At the PBEsol+D3(BJ) level, ordered In0.6Al0.4P0.8As0.2 (Imm2, orthorhombic) shows a calculated smallest direct gap of 1.229 eV.

According to DFT (PBEsol), wurtzite beryllium telluride (P6_3mc, hexagonal) has a formation energy of -0.3 eV/atom.

According to MACE-MPA-0 (machine-learned potential), Ba2Bi2O2Te3 (C2/m, monoclinic) has a shear modulus (Hill average) of 17.83 GPa, a Young's modulus (Hill average) of 44.15 GPa, a Poisson's ratio (Hill average) of 0.238, a longitudinal speed of sound in a polycrystal of 2.827 km/s, a transverse speed of sound in a polycrystal of 1.657 km/s and an elastic Debye temperature of 173.2 K.

According to r2SCAN+D3(BJ), ordered TlGaS1.5Se0.5 (R3m, rhombohedral) has a formation energy of -0.5 eV/atom.

According to DFT (r2SCAN), Sc2PbZrO6 (R3, rhombohedral) has a density of 6.154 g/cm³, a mean distance to the nearest neighbour of 2.107 Å, a lattice constant a of 5.565 Å, a lattice constant c of 14.62 Å and a mean distance from the Zr site to its 6 nearest neighbours of 2.125 Å.

According to DFT (r2SCAN), K4HClBr2 (P2/m, monoclinic) (biaxially strained by +0.75% in the (001) plane) (remark: without LO-TO splitting) has a highest zone-center phonon frequency of 481 cm-1.

According to r2SCAN+D3(BJ), Ca3SrTa2O9 (P6_3/m, hexagonal) has a mean electronic relative permittivity of 3.408, a long-wavelength refractive index (mean over directions) of 1.846 and a birefringence (extraordinary less ordinary index) of -0.122.

According to DFT (r2SCAN), ZrPd2Cu (I4/mmm, tetragonal) has a volume of 15 Å³/atom.

According to DFT (r2SCAN), InGa2Sb3 (C222) (remark: doubtful: the gap is so narrow that the bands may be crossed or inverted) has a calculated band gap of 0.1 eV.

At the SevenNet-0 (machine-learned potential) level, Ca2MgPd2 (Immm, orthorhombic) shows a lowest optical phonon at the zone centre (negative if imaginary) of 92.59 cm⁻¹.

According to MACE-MPA-0 (machine-learned potential), AgRhTe2 (R-3m, rhombohedral) has a formation energy of -0.2 eV/atom.

At the PET-OMAD-S (machine-learned potential) level, ordered W0.5Mo0.5Rh (I4/mmm, tetragonal) shows a volume of 14 Å³/atom.

At the BEEF-vdW level, Ti6ZnSn (Pm-3, cubic) shows a volume of 17 Å³/atom.

At the hybrid DFT (HSE06) level, CuAl7 (P4/mmm, tetragonal) shows a volume of 16 Å³/atom.

At the DFT (r2SCAN) level, NiPtSn2 (P-3m1) (on the lattice of NiPtBi2) shows a mean distance to the nearest neighbour of 2.724 Å and a mean distance from the Sn site to its 6 nearest neighbours of 2.808 Å.

According to hybrid DFT (HSE06), gamma-cesium lead iodide (Pnma, orthorhombic) (biaxially strained by +1% in the (001) plane) has a calculated band gap of 3.2 eV.

At the hybrid DFT (HSE06) level, RhPtCu2Te8 (C2/m) shows a density of states within about 0.4 eV of the Fermi level of 0.313 states/eV per atom and a highest zone-centre vibration of the computed cell of 217.9 cm⁻¹.

According to DFT (PBEsol), Sc2PN (P4/mmm, tetragonal) (at 3 GPa) has a calculated band gap of 0.0 eV.

According to PET-OMAD-S (machine-learned potential), HfIrCuIn (F-43m) has a lowest optical phonon at the zone centre (negative if imaginary) of 93.91 cm⁻¹.

At the PET-MAD-S 1.6 (machine-learned potential) level, Lu2PdAl6 (P-3m1, trigonal) (remark: without LO-TO splitting) shows a highest zone-center phonon frequency of 342 cm-1.

According to PET-OMAD-S+D3(BJ) (machine-learned potential), Mg3Ta2O8 (R-3m, rhombohedral) has a bulk modulus of 129 GPa.

At the DFT (PBEsol) level, ordered WSnTe2.5Se1.5 (Pm, monoclinic) (remark: doubtful: it includes the strain energy of another functional's geometry) shows a formation energy of -0.1 eV/atom.

At the rVV10 level, WMo2STe3Se2 (Cm, monoclinic) (+3% biaxial (001) strain at constant perpendicular cell length) shows an energy relative to the unstrained cell of 21.88 meV/atom and a mean in-plane stress, positive in tension of 4.600 GPa.

According to r2SCAN0, half-Heusler yttrium platinum antimonide (uniaxial strain ε = -2.25% along [111]) has a calculated smallest direct gap of 1.464 eV. In the lab, unstrained YPtSb (F-43m) shows a band gap of 0.16 eV (high-temperature resistivity).

At the DFT (r2SCAN) level, PbGeSi4 (Cm) shows a volume of 23 Å³/atom.

According to PBEsol+D3, BeAg2GeO4 (I-4, tetragonal) has a calculated band gap of 0.5 eV.

According to hybrid DFT (HSE06), BaFeO3 (Pm-3m) (-0.75% biaxial strain in the (001) plane) has a calculated band gap of 0.0 eV.

At the hybrid DFT (HSE06) level, LaY2Sn (P4mm) shows a density of states within about 0.2 eV of the Fermi level of 0.647 states/eV per atom and a mean Fermi velocity of 3.759 10⁵ m/s.

At the DFT (PBEsol) level, LaYV2O8 (I-4m2, tetragonal) shows a static dielectric constant of 12.

At the HISS level, BiCuO4 (Cmmm, orthorhombic) (biaxially strained by -0.5% in the (001) plane) (remark: doubtful: it relaxed to a cell whose proportions differ from the given one's by over 8%; without LO-TO splitting) shows a highest zone-center phonon frequency of 786 cm-1.

According to PET-OMAD-S (machine-learned potential), Ta2Mo2CN (Pm, monoclinic) (remark: without LO-TO splitting) has a highest zone-center phonon frequency of 700 cm-1.

According to PET-OMat-S (machine-learned potential), TiIrRhCd (F-43m, cubic) has a lowest optical phonon at the zone centre (negative if imaginary) of 151.2 cm⁻¹.